First-principles data

| Formula | Space group | Case | measured | Theory | Remark | Result |
|---|---|---|---|---|---|---|
| monoclinic PdP2 (0 0 1) surface | C2/c, #15 | film thickness 7.5 Å | - | DFT-HSE06 | doubtful: the step to a band edge, which was taken from another method's bands, may not hold here | work function 5.15 eV |
| tetragonal Pt5InP | P4/mmm, #123 | zinc dopant on an indium site (ZnIn), site fraction 1/4 | - | DFT-PBEsol | - | unit cell dimension a 3.928 Å; c-axis lattice parameter 6.962 Å; mean dopant-site bond length (CN = 12) 2.792 Å; volumetric strain based on volume per atom -1.230 % |
| triclinic GeCSi4 | P-1, #2 | - | - | PET-OMAD-S (machine-learned potential) | - | atomic volume 16.6 Å³ per atom |
| orthorhombic ZrPtGe2 | Pmn21, #31 | - | - | MACE-MPA-0 (machine-learned potential) | - | atomic volume 18.5 Å³ per atom |
| PtAgCuZn | Pmm2 | (110) surface, 11.2 Å film | - | r2SCAN+D3(BJ)-ATM+SOC | doubtful: the k-mesh, or the interpolation on it, may be too coarse | work function 4.87 eV |
| tetragonal Ti2AgIn | P4mm, #99 | - | - | DFT (LDA) | - | E_f -0.07 eV atom⁻¹ |
| orthorhombic CoNiGeSi (0 1 0) surface | Pmc21, #26 | film thickness 5.9 Å | - | DFT-PBE | - | specific surface energy 1.92 J m-2 |
| cubic Cu (1 1 0) surface | Fm-3m, #225 | film thickness 6.3 Å | work function = 4.48 eV (single crystal, (110) face, photoelectric yield) | DFT-r2SCAN | - | work function 4.37 eV |